Computed values

Within RPA@r2SCAN, rhombohedral barium titanium oxide is found to have a formation energy of -3.37 eV per atom. Measurements on BaTiO3 (P4mm) find a formation enthalpy of -1660 kJ/mol, or -3.441 eV/atom (298 K, Barin's thermochemical tables).

Mn5Ni in No. 123 was studied in DFT (PBEsol) (remark: doubtful), where its net magnetic moment equals 0.18 μB per atom.

Ta4Rh in No. 87 was studied in DFT (PBEsol), where its density of states within about 0.2 eV of the Fermi level equals 0.661 states/eV per atom.

VReFe4 in No. 216 (biaxially strained by -1% in the (001) plane) was studied in DFT-LDA, where its volume equals 10.9 Å³ per atom.

TiAlMo5 in No. 42 (at a pressure of 3 GPa) was studied in HSE12, where its volume equals 15.2 Å³ per atom.

Within HSE06 hybrid DFT, W2Mo2STe7 in No. 156 (remark: doubtful: it includes the strain energy of another functional's geometry) is found to have a formation energy of -0.29 eV per atom.

Within DFT (PBEsol), Tl2Cu2TiSe4 in No. 12 is found to have a density of states within about 0.2 eV of the Fermi level of 0.194 states/eV per atom.

Within rVV10, TiZrSe2Te2 in C2/m (on the lattice of HfZrSe2Te2) is found to have a density of states within about 0.2 eV of the Fermi level of 0.311 states/eV per atom.